{"formula": "Sb", "sg": "P6_3/mmc", "xc": "rev-vdW-DF2", "volume per atom [Å³/atom]": 28.7, "observed": "volume = 25.11 Å³/atom (diffraction)"}
{"formula": "Hf1 Mo1 O8 V2", "sg": "P2", "xc": "RPBE", "net magnetic moment μ [μ_B/atom]": 0.33}